{"formula": "MnIrO4", "sg": "I41md", "xc": "HSE06", "remark": "without scattering by spins", "phonon thermal conductivity along a at 300 K from the BTE with HSE06 force constants [W m-1 K-1]": 50.39, "κ_L along b at 300 K (BTE, HSE06) [W m-1 K-1]": 50.39, "component of the lattice thermal conductivity tensor along c at 300 K (DFT-HSE06, BTE) [W m-1 K-1]": 62.34, "isotopically pure mean κ_L at 300 K (HSE06, BTE) [W m-1 K-1]": 54.74, "lattice thermal conductivity along the most conductive direction at 300 K from the Boltzmann transport equation with HSE06 [W m-1 K-1]": 62.34}
{"formula": "BaCuTe3Y", "sg": "Cmcm", "xc": "HSE06", "phonon thermal conductivity along a at 300 K from the BTE with HSE06 force constants [W m-1 K-1]": 2.09, "κ_L along b at 300 K (BTE, HSE06) [W m-1 K-1]": 0.77, "component of the lattice thermal conductivity tensor along c at 300 K (DFT-HSE06, BTE) [W m-1 K-1]": 1.03, "phonon mean-free-path at a normalised accumulated thermal conductivity of 0.5 at 300 K (Peierls–Boltzmann equation, HSE06) [nm]": 12.2, "isotopically pure mean κ_L at 300 K (HSE06, BTE) [W m-1 K-1]": 1.30, "relative contribution of four-phonon processes to the scattering of heat-carrying modes at 300 K, from the Boltzmann transport equation with HSE06 [%]": 14.3}
{"formula": "O16Sr2Zr7", "sg": "R-3", "xc": "HSE06", "phonon thermal conductivity along a at 300 K from the BTE with HSE06 force constants [W m-1 K-1]": 5.44, "κ_L along b at 300 K (BTE, HSE06) [W m-1 K-1]": 5.44, "component of the lattice thermal conductivity tensor along c at 300 K (DFT-HSE06, BTE) [W m-1 K-1]": 6.39, "phonon mean-free-path at a normalised accumulated thermal conductivity of 0.5 at 300 K (Peierls–Boltzmann equation, HSE06) [nm]": 36.4, "isotopically pure mean κ_L at 300 K (HSE06, BTE) [W m-1 K-1]": 5.78, "relative contribution of four-phonon processes to the scattering of heat-carrying modes at 300 K, from the Boltzmann transport equation with HSE06 [%]": 3.6}
{"formula": "wurtz-stannite Ag2CdS4Si", "xc": "HSE06", "phonon thermal conductivity along a at 300 K from the BTE with HSE06 force constants [W m-1 K-1]": 1.18, "κ_L along b at 300 K (BTE, HSE06) [W m-1 K-1]": 0.89, "component of the lattice thermal conductivity tensor along c at 300 K (DFT-HSE06, BTE) [W m-1 K-1]": 1.14, "phonon mean-free-path at a normalised accumulated thermal conductivity of 0.5 at 300 K (Peierls–Boltzmann equation, HSE06) [nm]": 55.4, "isotopically pure mean κ_L at 300 K (HSE06, BTE) [W m-1 K-1]": 1.08, "relative contribution of four-phonon processes to the scattering of heat-carrying modes at 300 K, from the Boltzmann transport equation with HSE06 [%]": 24.7}
{"formula": "AgGa5S8", "sg": "P-42m", "xc": "HSE06", "phonon thermal conductivity along a at 300 K from the BTE with HSE06 force constants [W m-1 K-1]": 5.38, "κ_L along b at 300 K (BTE, HSE06) [W m-1 K-1]": 5.38, "component of the lattice thermal conductivity tensor along c at 300 K (DFT-HSE06, BTE) [W m-1 K-1]": 1.76, "phonon mean-free-path at a normalised accumulated thermal conductivity of 0.5 at 300 K (Peierls–Boltzmann equation, HSE06) [nm]": 37.1, "isotopically pure mean κ_L at 300 K (HSE06, BTE) [W m-1 K-1]": 4.23, "relative contribution of four-phonon processes to the scattering of heat-carrying modes at 300 K, from the Boltzmann transport equation with HSE06 [%]": 13.5}
{"formula": "MgTe3Zn2", "sg": "Cc", "xc": "HSE06", "phonon thermal conductivity along a at 300 K from the BTE with HSE06 force constants [W m-1 K-1]": 12.49, "κ_L along b at 300 K (BTE, HSE06) [W m-1 K-1]": 11.70, "component of the lattice thermal conductivity tensor along c at 300 K (DFT-HSE06, BTE) [W m-1 K-1]": 12.29, "phonon mean-free-path at a normalised accumulated thermal conductivity of 0.5 at 300 K (Peierls–Boltzmann equation, HSE06) [nm]": 391.0, "isotopically pure mean κ_L at 300 K (HSE06, BTE) [W m-1 K-1]": 12.36, "relative contribution of four-phonon processes to the scattering of heat-carrying modes at 300 K, from the Boltzmann transport equation with HSE06 [%]": 19.7}
{"formula": "MgO3Si", "sg": "Pbcn", "xc": "HSE06", "phonon thermal conductivity along a at 300 K from the BTE with HSE06 force constants [W m-1 K-1]": 2.97, "κ_L along b at 300 K (BTE, HSE06) [W m-1 K-1]": 3.13, "component of the lattice thermal conductivity tensor along c at 300 K (DFT-HSE06, BTE) [W m-1 K-1]": 7.52, "phonon mean-free-path at a normalised accumulated thermal conductivity of 0.5 at 300 K (Peierls–Boltzmann equation, HSE06) [nm]": 8.1, "isotopically pure mean κ_L at 300 K (HSE06, BTE) [W m-1 K-1]": 4.64, "relative contribution of four-phonon processes to the scattering of heat-carrying modes at 300 K, from the Boltzmann transport equation with HSE06 [%]": 10.3, "experiment": "MgO3Si (enstatite, Pbca): thermal conductivity 4.47 W/(m K) (293 K), thermal conductivity 4.34 W/(m K) (293 K)"}
{"formula": "Ca4HgSe5", "sg": "R3m", "xc": "HSE06", "phonon thermal conductivity along a at 300 K from the BTE with HSE06 force constants [W m-1 K-1]": 1.79, "κ_L along b at 300 K (BTE, HSE06) [W m-1 K-1]": 1.79, "component of the lattice thermal conductivity tensor along c at 300 K (DFT-HSE06, BTE) [W m-1 K-1]": 0.59, "phonon mean-free-path at a normalised accumulated thermal conductivity of 0.5 at 300 K (Peierls–Boltzmann equation, HSE06) [nm]": 8.8, "isotopically pure mean κ_L at 300 K (HSE06, BTE) [W m-1 K-1]": 1.41, "relative contribution of four-phonon processes to the scattering of heat-carrying modes at 300 K, from the Boltzmann transport equation with HSE06 [%]": 24.6}
{"formula": "AlGa3P4", "sg": "I-42m", "xc": "HSE06", "phonon thermal conductivity along a at 300 K from the BTE with HSE06 force constants [W m-1 K-1]": 57.99, "κ_L along b at 300 K (BTE, HSE06) [W m-1 K-1]": 57.99, "component of the lattice thermal conductivity tensor along c at 300 K (DFT-HSE06, BTE) [W m-1 K-1]": 58.77, "phonon mean-free-path at a normalised accumulated thermal conductivity of 0.5 at 300 K (Peierls–Boltzmann equation, HSE06) [nm]": 826.9, "isotopically pure mean κ_L at 300 K (HSE06, BTE) [W m-1 K-1]": 59.93, "relative weight of four-phonon processes in the scattering of heat-conducting phonons at 300 K with the HSE06 hybrid functional [%]": 7.5}
{"formula": "Bi2Sn2Te5", "sg": "P-3m1", "xc": "HSE06+D3", "phonon thermal conductivity along a at 300 K from the BTE with HSE06 force constants [W m-1 K-1]": 2.21, "κ_L along b at 300 K (BTE, HSE06) [W m-1 K-1]": 2.21, "component of the lattice thermal conductivity tensor along c at 300 K (DFT-HSE06, BTE) [W m-1 K-1]": 1.52, "relative contribution of four-phonon processes to the scattering of heat-carrying modes at 300 K, from the Boltzmann transport equation with HSE06 [%]": 10.1, "lattice thermal conductivity along the most conductive direction at 300 K from the Boltzmann transport equation with HSE06 [W m-1 K-1]": 2.21, "phonon mean-free-path at a normalised accumulated thermal conductivity of 0.5 at 300 K (Peierls–Boltzmann equation, HSE06) [nm]": 15.5}
{"formula": "Ga2SrTe4", "sg": "Cccm", "xc": "HSE06", "phonon thermal conductivity along a at 300 K from the BTE with HSE06 force constants [W m-1 K-1]": 2.12, "κ_L along b at 300 K (BTE, HSE06) [W m-1 K-1]": 1.01, "component of the lattice thermal conductivity tensor along c at 300 K (DFT-HSE06, BTE) [W m-1 K-1]": 1.01, "phonon mean-free-path at a normalised accumulated thermal conductivity of 0.5 at 300 K (Peierls–Boltzmann equation, HSE06) [nm]": 17.8, "isotopically pure mean κ_L at 300 K (HSE06, BTE) [W m-1 K-1]": 1.40, "relative contribution of four-phonon processes to the scattering of heat-carrying modes at 300 K, from the Boltzmann transport equation with HSE06 [%]": 9.0}
{"formula": "CsSbTeO6", "sg": "Imma", "xc": "HSE06", "phonon thermal conductivity along a at 300 K from the BTE with HSE06 force constants [W m-1 K-1]": 6.28, "κ_L along b at 300 K (BTE, HSE06) [W m-1 K-1]": 7.01, "component of the lattice thermal conductivity tensor along c at 300 K (DFT-HSE06, BTE) [W m-1 K-1]": 6.14, "phonon mean-free-path at a normalised accumulated thermal conductivity of 0.5 at 300 K (Peierls–Boltzmann equation, HSE06) [nm]": 27.5, "isotopically pure mean κ_L at 300 K (HSE06, BTE) [W m-1 K-1]": 6.51, "relative contribution of four-phonon processes to the scattering of heat-carrying modes at 300 K, from the Boltzmann transport equation with HSE06 [%]": 17.0}
{"formula": "Nd2MgSnO6", "sg": "P21/c", "xc": "HSE06", "phonon thermal conductivity along a at 300 K from the BTE with HSE06 force constants [W m-1 K-1]": 5.10, "κ_L along b at 300 K (BTE, HSE06) [W m-1 K-1]": 4.41, "component of the lattice thermal conductivity tensor along c at 300 K (DFT-HSE06, BTE) [W m-1 K-1]": 4.85, "phonon mean-free-path at a normalised accumulated thermal conductivity of 0.5 at 300 K (Peierls–Boltzmann equation, HSE06) [nm]": 62.6, "isotopically pure mean κ_L at 300 K (HSE06, BTE) [W m-1 K-1]": 4.81, "relative contribution of four-phonon processes to the scattering of heat-carrying modes at 300 K, from the Boltzmann transport equation with HSE06 [%]": 6.5}
{"formula": "zinc-blende BP", "xc": "HSE06", "phonon thermal conductivity along a at 300 K from the BTE with HSE06 force constants [W m-1 K-1]": 555.52, "κ_L along b at 300 K (BTE, HSE06) [W m-1 K-1]": 555.52, "component of the lattice thermal conductivity tensor along c at 300 K (DFT-HSE06, BTE) [W m-1 K-1]": 555.52, "phonon mean-free-path at a normalised accumulated thermal conductivity of 0.5 at 300 K (Peierls–Boltzmann equation, HSE06) [nm]": 706.0, "isotopically pure mean κ_L at 300 K (HSE06, BTE) [W m-1 K-1]": 628.81, "relative contribution of four-phonon processes to the scattering of heat-carrying modes at 300 K, from the Boltzmann transport equation with HSE06 [%]": 2.1, "experiment": "thermal conductivity 4.6 W/(cm K) (zincblende), thermal conductivity 490 W/(m K) (295 K, time-domain thermoreflectance)"}
{"formula": "chalcopyrite MgSiAs2", "sg": "I-42d", "xc": "HSE06", "phonon thermal conductivity along a at 300 K from the BTE with HSE06 force constants [W m-1 K-1]": 19.93, "κ_L along b at 300 K (BTE, HSE06) [W m-1 K-1]": 19.93, "component of the lattice thermal conductivity tensor along c at 300 K (DFT-HSE06, BTE) [W m-1 K-1]": 19.91, "phonon mean-free-path at a normalised accumulated thermal conductivity of 0.5 at 300 K (Peierls–Boltzmann equation, HSE06) [nm]": 227.3, "isotopically pure mean κ_L at 300 K (HSE06, BTE) [W m-1 K-1]": 20.16, "relative weight of four-phonon processes in the scattering of heat-conducting phonons at 300 K with the HSE06 hybrid functional [%]": 11}
{"formula": "MoO6Sc2", "sg": "P4_2/mnm", "xc": "HSE06", "phonon thermal conductivity along a at 300 K from the BTE with HSE06 force constants [W m-1 K-1]": 5.05, "κ_L along b at 300 K (BTE, HSE06) [W m-1 K-1]": 5.05, "component of the lattice thermal conductivity tensor along c at 300 K (DFT-HSE06, BTE) [W m-1 K-1]": 5.09, "phonon mean-free-path at a normalised accumulated thermal conductivity of 0.5 at 300 K (Peierls–Boltzmann equation, HSE06) [nm]": 7.9, "isotopically pure mean κ_L at 300 K (HSE06, BTE) [W m-1 K-1]": 5.11, "relative contribution of four-phonon processes to the scattering of heat-carrying modes at 300 K, from the Boltzmann transport equation with HSE06 [%]": 15.2}
{"formula": "As2CoO6", "sg": "P-31m", "xc": "HSE06", "remark": "without scattering by spins", "phonon thermal conductivity along a at 300 K from the BTE with HSE06 force constants [W m-1 K-1]": 23.31, "κ_L along b at 300 K (BTE, HSE06) [W m-1 K-1]": 23.31, "component of the lattice thermal conductivity tensor along c at 300 K (DFT-HSE06, BTE) [W m-1 K-1]": 10.70, "isotopically pure mean κ_L at 300 K (HSE06, BTE) [W m-1 K-1]": 19.13, "lattice thermal conductivity along the most conductive direction at 300 K from the Boltzmann transport equation with HSE06 [W m-1 K-1]": 23.31}
{"formula": "HgMg4S5", "sg": "R3m", "xc": "HSE06", "phonon thermal conductivity along a at 300 K from the BTE with HSE06 force constants [W m-1 K-1]": 10.69, "κ_L along b at 300 K (BTE, HSE06) [W m-1 K-1]": 10.69, "component of the lattice thermal conductivity tensor along c at 300 K (DFT-HSE06, BTE) [W m-1 K-1]": 1.49, "phonon mean-free-path at a normalised accumulated thermal conductivity of 0.5 at 300 K (Peierls–Boltzmann equation, HSE06) [nm]": 24.4, "isotopically pure mean κ_L at 300 K (HSE06, BTE) [W m-1 K-1]": 7.94, "relative contribution of four-phonon processes to the scattering of heat-carrying modes at 300 K, from the Boltzmann transport equation with HSE06 [%]": 18.1}
{"formula": "cubic spinel In2O4Zn", "xc": "HSE06", "phonon thermal conductivity along a at 300 K from the BTE with HSE06 force constants [W m-1 K-1]": 17.09, "κ_L along b at 300 K (BTE, HSE06) [W m-1 K-1]": 17.09, "component of the lattice thermal conductivity tensor along c at 300 K (DFT-HSE06, BTE) [W m-1 K-1]": 17.09, "phonon mean-free-path at a normalised accumulated thermal conductivity of 0.5 at 300 K (Peierls–Boltzmann equation, HSE06) [nm]": 111.6, "isotopically pure mean κ_L at 300 K (HSE06, BTE) [W m-1 K-1]": 17.26, "relative contribution of four-phonon processes to the scattering of heat-carrying modes at 300 K, from the Boltzmann transport equation with HSE06 [%]": 5.0}
{"formula": "GaO6Y3", "sg": "Cmc2_1", "xc": "HSE06", "phonon thermal conductivity along a at 300 K from the BTE with HSE06 force constants [W m-1 K-1]": 4.64, "κ_L along b at 300 K (BTE, HSE06) [W m-1 K-1]": 3.51, "component of the lattice thermal conductivity tensor along c at 300 K (DFT-HSE06, BTE) [W m-1 K-1]": 6.24, "phonon mean-free-path at a normalised accumulated thermal conductivity of 0.5 at 300 K (Peierls–Boltzmann equation, HSE06) [nm]": 36.3, "isotopically pure mean κ_L at 300 K (HSE06, BTE) [W m-1 K-1]": 4.80, "relative contribution of four-phonon processes to the scattering of heat-carrying modes at 300 K, from the Boltzmann transport equation with HSE06 [%]": 5.6}
{"formula": "Mg3S4Zn", "sg": "P-43m", "xc": "HSE06", "phonon thermal conductivity along a at 300 K from the BTE with HSE06 force constants [W m-1 K-1]": 17.82, "κ_L along b at 300 K (BTE, HSE06) [W m-1 K-1]": 17.82, "component of the lattice thermal conductivity tensor along c at 300 K (DFT-HSE06, BTE) [W m-1 K-1]": 17.82, "phonon mean-free-path at a normalised accumulated thermal conductivity of 0.5 at 300 K (Peierls–Boltzmann equation, HSE06) [nm]": 73.8, "isotopically pure mean κ_L at 300 K (HSE06, BTE) [W m-1 K-1]": 18.78, "relative contribution of four-phonon processes to the scattering of heat-carrying modes at 300 K, from the Boltzmann transport equation with HSE06 [%]": 8.9}
{"formula": "BaPo", "sg": "Fm-3m", "xc": "HSE06", "phonon thermal conductivity along a at 300 K from the BTE with HSE06 force constants [W m-1 K-1]": 4.96, "κ_L along b at 300 K (BTE, HSE06) [W m-1 K-1]": 4.96, "component of the lattice thermal conductivity tensor along c at 300 K (DFT-HSE06, BTE) [W m-1 K-1]": 4.96, "phonon mean-free-path at a normalised accumulated thermal conductivity of 0.5 at 300 K (Peierls–Boltzmann equation, HSE06) [nm]": 28.4, "isotopically pure mean κ_L at 300 K (HSE06, BTE) [W m-1 K-1]": 4.97, "relative contribution of four-phonon processes to the scattering of heat-carrying modes at 300 K, from the Boltzmann transport equation with HSE06 [%]": 19.3}
{"formula": "Cd4Te5Zn", "sg": "R3m", "xc": "HSE06", "phonon thermal conductivity along a at 300 K from the BTE with HSE06 force constants [W m-1 K-1]": 4.63, "κ_L along b at 300 K (BTE, HSE06) [W m-1 K-1]": 4.63, "component of the lattice thermal conductivity tensor along c at 300 K (DFT-HSE06, BTE) [W m-1 K-1]": 4.40, "phonon mean-free-path at a normalised accumulated thermal conductivity of 0.5 at 300 K (Peierls–Boltzmann equation, HSE06) [nm]": 123.9, "isotopically pure mean κ_L at 300 K (HSE06, BTE) [W m-1 K-1]": 4.61, "relative weight of four-phonon processes in the scattering of heat-conducting phonons at 300 K with the HSE06 hybrid functional [%]": 20.4}
{"formula": "AgO8TmW2", "sg": "C2/m", "xc": "HSE06", "phonon thermal conductivity along a at 300 K from the BTE with HSE06 force constants [W m-1 K-1]": 1.56, "κ_L along b at 300 K (BTE, HSE06) [W m-1 K-1]": 1.35, "component of the lattice thermal conductivity tensor along c at 300 K (DFT-HSE06, BTE) [W m-1 K-1]": 1.56, "phonon mean-free-path at a normalised accumulated thermal conductivity of 0.5 at 300 K (Peierls–Boltzmann equation, HSE06) [nm]": 5.3, "isotopically pure mean κ_L at 300 K (HSE06, BTE) [W m-1 K-1]": 1.50, "relative contribution of four-phonon processes to the scattering of heat-carrying modes at 300 K, from the Boltzmann transport equation with HSE06 [%]": 12.5}